First-principles data

Calculations on CrP4 (C2/c, monoclinic) with r²SCAN+D4 yield a v_L of 7.34 km/s, a transverse sound velocity of 4.60 km/s and a Debye characteristic temperature of 581 K. With revPBE, we obtain for Tl4PbTe3 (I4/mcm, tetragonal) an average volume per atom of 35.8 A^3/atom. In the lab, Tl4PbTe3 (I4/mcm) shows a volume of 31.96 Å³/atom (diffraction). With RPA, we obtain for cotunnite (PbCl2) (on the r2SCAN+rVV10 structure) a ΔH_f of -1.35 eV/atom. As measured, PbCl2 (Pnma) has a formation enthalpy of -359.5 kJ/mol, or -1.242 eV per atom (at 298 K). Calculations on Zr2SnC MAX phase with vdW-DF-cx yield a ΔH_f of -0.90 eV/atom. Calculations on Ba4Ag3Ge20 (Pm-3n, cubic) with r²SCAN+D4 yield a unit-cell parameter a of 10.896 Å. In the lab, Ba4Ag3Ge20 (Pm-3n) shows a = 10.847 Å (clathrate type I, 298 K). With vdW-DF3-opt2, we obtain for rhombohedral perovskite CsGeBr3 an average volume per atom of 34.3 A^3/atom. With PBE, we obtain for cassiterite (SnO2) a v_L of 6.55 km/s, a transverse sound velocity of 3.57 km/s and a Debye characteristic temperature of 496 K. In experiments on SnO2 (P42/mnm), the longitudinal speed of sound is 7.14 km/s (rutile, polycrystal), the transverse speed of sound is 3.809 km/s (single crystal, Voigt-Reuss-Hill average of ultrasonic elastic constants) and the Debye temperature is 563 K (rutile). Calculations on olivine LiNiPO4 with r²SCAN+D3 (remark: the highest polar mode's) yield a Γ-point TO mode frequency of 1139 cm⁻¹. Calculations on beta-brass (CuZn) (Pm-3m, cubic) with optB88-vdW yield a bulk modulus of 115 GPa. Experiment gives it a bulk modulus of 116.2 GPa (298 K, adiabatic). With r2SCAN, we obtain for paraelectric SbSI a ΔH_f of -0.37 eV/atom. In experiments on SbSI (phase not stated), the formation enthalpy is -25.4 kcal/mol (vapour pressure measurement). With AM05, we obtain for CuFeS2 (I-42d) a unit-cell parameter a of 5.165 Å and a cell length c of 10.180 Å. In the lab, it shows a = 5.28, c = 10.409 Å (tetragonal). With vdW-DF2, we obtain for α-MnS (Fm-3m) a Mn spin magnetic moment m_s of 4.18 Bohr magnetons. Measurements on it find an ordered moment of 5 μB (α, for Mn, low temperature, neutron diffraction). With PBEsol, we obtain for CsCdInTe3 (C2/c, monoclinic) a computed VBM–CBM gap of 1.27 eV. In the lab, it shows a band gap of 1.78 eV (monoclinic). With optB86b-vdW, we obtain for Er2CdS4 spinel a ΔH_f of -1.75 eV/atom. With vdW-DF3-opt2, Reuss's bound, as under hydrostatic pressure, we obtain for mullite-type BiMn2O5 a bulk modulus of 146 GPa. Experimentally, it has a bulk modulus of 138 GPa (synchrotron powder XRD in diamond anvil cell). With optB88-vdW, we obtain for LaAu2Ge2 (I4/mmm, tetragonal) an average volume per atom of 21.4 A^3/atom. With r²SCAN+D3, we obtain for NbMn2 Laves phase (remark: in its own antiferromagnetic order) a magnetization M of 0.00 μB per atom. With HSE06, we obtain for ZnMn2O4 (I41/amd) an average volume per atom of 10.8 A^3/atom. Measurements on ZnMn2O4 (I41/amd) find a volume of 10.80 Å³/atom (diffraction). With PBEsol-1/2, we obtain for zinc-blende CuCl (F-43m, cubic) (on the r2SCAN structure) a computed E_g (direct) of 2.54 eV. In experiments on it, the band gap is 3.4 eV (zincblende). Calculations on wurtzite ZnS (P63mc) with PBE yield an ε(0) of 9.2. Experiment gives ZnS (β, F-43m) a static permittivity of 8.3. With AM05, we obtain for NiAs-type PtSn (P63/mmc) an average volume per atom of 19.9 A^3/atom. Experimentally, it has a volume of 19.78 Å³/atom (diffraction). Calculations on MnB4 (P21/c, monoclinic) with rVV10 yield a ΔH_f of -0.25 eV/atom. Calculations on orthorhombic CuGeO3 (Pmma) with PBEsol+U (remark: on the crystal relaxed again in that, with a U of 7 eV on Cu) yield an ε(0) of 7.7. With DD-r²SCANH with spin-orbit coupling, we obtain for NaCl-type LuN (on the r2SCAN structure) a computed E_g (direct) of 1.38 eV. In experiments on it, the smallest direct gap is 1.55 eV (optical absorption edge).